Calculations on gadolinium osmium boride (GdOs₃B) [P6₃/mmc] with r2SCAN meta-GGA yield a maximum magnetic moment on an individual atom of 7.08 μ_B, a magnetic polarization J of 0.99 T, an abs((N_↑ − N_↓)/(N_↑ + N_↓)) at E_F of 17 % and an E(lowest non-FM order) − E(FM) of 26 meV per magnetic atom.
Measurements on Mn2O3 (Pbca) find an ordered moment of 3.3 μB (for Mn, 2 K, neutron powder diffraction). With r2SCAN+U, we obtain for manganic oxide (Mn₂O₃) [Pbcn] a maximum magnetic moment on an individual atom of 3.30 μ_B, a magnetic polarization J of 0.00 T and an E(lowest non-FM order) − E(FM) of -11 meV per magnetic atom.
Calculations on iron chromium fluoride (FeCrF₆) [Imma] with r2SCAN+U yield a maximum magnetic moment on an individual atom of 4.09 μ_B, a magnetic polarization J of 0.00 T and an E(lowest non-FM order) − E(FM) of -31.5 meV per magnetic atom.
With DFT (PBE), we obtain for BaGd2CuO5 [P4/mbm] a maximum magnetic moment on an individual atom of 6.76 μ_B and a magnetic polarization J of 0.00 T.
Calculations on Rh₂VSn intermetallic [I4/mmm] with DFT (PBE) yield a maximum magnetic moment on an individual atom of 1.21 μ_B, a magnetic polarization J of 0.00 T, an abs((N_↑ − N_↓)/(N_↑ + N_↓)) at E_F of 0.0 % and an E(lowest non-FM order) − E(FM) of -5 meV per magnetic atom.
When La2NiTiO6 (P21/c) is measured, the ordered moment is 2.05 μB (for Ni, 1.5 K, neutron powder diffraction). With DFT (PBE), we obtain for lanthanum nickel titanium oxide (La₂NiTiO₆) [P2₁/m] a maximum magnetic moment on an individual atom of 1.46 μ_B, a magnetic polarization J of 0.00 T and an E(lowest non-FM order) − E(FM) of -79 meV per magnetic atom.
Calculations on FeScF6 [R-3] with r2SCAN+U yield a maximum magnetic moment on an individual atom of 4.12 μ_B, a magnetic polarization J of 0.00 T and an E(lowest non-FM order) − E(FM) of -2 meV per magnetic atom.
With r2SCAN meta-GGA, we obtain for Mn₃FeAsSe₃ [Cm] a maximum magnetic moment on an individual atom of 4.11 μ_B and a magnetic polarization J of 0.00 T.
With r2SCAN meta-GGA, we obtain for TiAuIn [P63/mmc] a maximum magnetic moment on an individual atom of 1.22 μ_B, a magnetic polarization J of 0.00 T, an abs((N_↑ − N_↓)/(N_↑ + N_↓)) at E_F of 0.0 % and an E(lowest non-FM order) − E(FM) of -19 meV per magnetic atom.
With r2SCAN meta-GGA, we obtain for ZnCo(SeO₃)₂ [C2] a maximum magnetic moment on an individual atom of 2.45 μ_B, a magnetic polarization J of 0.00 T and an E(lowest non-FM order) − E(FM) of -24 meV per magnetic atom.
With r2SCAN meta-GGA, we obtain for PdGeTeO₆ [P312] a maximum magnetic moment on an individual atom of 1.36 μ_B, a magnetic polarization J of 0.00 T and an E(lowest non-FM order) − E(FM) of -41.9 meV per magnetic atom.
Calculations on Mo₃O(P₂O₇)₂ [Pmmn] with r2SCAN+U yield a maximum magnetic moment on an individual atom of 1.69 μ_B, a magnetic polarization J of 0.00 T and an E(lowest non-FM order) − E(FM) of -17 meV per magnetic atom.
Experimentally, SrFeO3 (Pm-3m) has a saturation moment per atom of 0.7 μB (in a saturating field, 4 K, pulsed-field magnetization along [111]). Experimentally, SrFeO3 (cubic perovskite, Pm-3m) has an ordered moment of 2.7 μB (for Fe, spiral order, near-stoichiometric oxygen). With r2SCAN meta-GGA, we obtain for strontium ferrate(IV) (SrFeO₃) [C2/m] a maximum magnetic moment on an individual atom of 1.82 μ_B and a magnetic polarization J of 0.00 T.
Calculations on calcium uranium nitride (CaU₂N₄) [R3̄m] with r2SCAN meta-GGA yield a maximum magnetic moment on an individual atom of 0.89 μ_B, a magnetic polarization J of 0.00 T and an E(lowest non-FM order) − E(FM) of -7 meV per magnetic atom.
With r2SCAN meta-GGA, we obtain for UNiC2 [Amm2] a maximum magnetic moment on an individual atom of 1.99 μ_B, a magnetic polarization J of 0.00 T, an abs((N_↑ − N_↓)/(N_↑ + N_↓)) at E_F of 0.0 % and an E(lowest non-FM order) − E(FM) of -47 meV per magnetic atom.
Calculations on GdRhBi intermetallic [F4̄3m] with r2SCAN meta-GGA yield a maximum magnetic moment on an individual atom of 7.12 μ_B, a magnetic polarization J of 1.19 T, an abs((N_↑ − N_↓)/(N_↑ + N_↓)) at E_F of 32 % and an E(lowest non-FM order) − E(FM) of 11 meV per magnetic atom.
With r2SCAN meta-GGA, we obtain for lanthanum nickel iron oxide (La₂NiFeO₆) [P2₁/c] a maximum magnetic moment on an individual atom of 3.28 μ_B, a magnetic polarization J of 0.00 T and an E(lowest non-FM order) − E(FM) of -13 meV per magnetic atom.
Experimentally, Fe2O3 (α, R-3c) has an ordered moment of 4.9 μB (for Fe). Experimentally, Fe2O3 (γ, cubic spinel structure, Fd-3m) has a saturation magnetisation of 0.503 T (powder). With r2SCAN+U, we obtain for diiron trioxide (Fe₂O₃) [Pnma] a maximum magnetic moment on an individual atom of 3.91 μ_B, a magnetic polarization J of 0.00 T and an E(lowest non-FM order) − E(FM) of -254 meV per magnetic atom.
Calculations on CaMn(BO₃)₂ [R3̄] with r2SCAN+U yield a maximum magnetic moment on an individual atom of 2.66 μ_B, a magnetic polarization J of 0.00 T and an E(lowest non-FM order) − E(FM) of -1 meV per magnetic atom.
With r2SCAN meta-GGA, we obtain for NiPd intermetallic [I4₁/amd] a maximum magnetic moment on an individual atom of 0.97 μ_B, a magnetic polarization J of 0.53 T, an abs((N_↑ − N_↓)/(N_↑ + N_↓)) at E_F of 76 % and an E(lowest non-FM order) − E(FM) of 74 meV per magnetic atom.
With r2SCAN+rVV10, we obtain for radium manganese arsenide (RaMn₂As₂) [I4/mmm] a maximum magnetic moment on an individual atom of 3.94 μ_B, a magnetic polarization J of 0.00 T and an E(lowest non-FM order) − E(FM) of -446 meV per magnetic atom.
With r2SCAN+U, we obtain for cesium nickel manganese fluoride (CsNiMnF₆) [Imma] a maximum magnetic moment on an individual atom of 3.30 μ_B, a magnetic polarization J of 0.00 T and an E(lowest non-FM order) − E(FM) of -10 meV per magnetic atom.
With r2SCAN+U, we obtain for cobalt platinum rhodium oxide (CoPtRh₂O₆) [Cmmm] a maximum magnetic moment on an individual atom of 2.58 μ_B, a magnetic polarization J of 0.15 T, an abs((N_↑ − N_↓)/(N_↑ + N_↓)) at E_F of 79 % and an E(lowest non-FM order) − E(FM) of 47.6 meV per magnetic atom.
With r2SCAN meta-GGA, we obtain for sodium manganese nitride (Na₂MnN₂) [Ibam] a maximum magnetic moment on an individual atom of 1.70 μ_B, a magnetic polarization J of 0.00 T and an E(lowest non-FM order) − E(FM) of -316 meV per magnetic atom.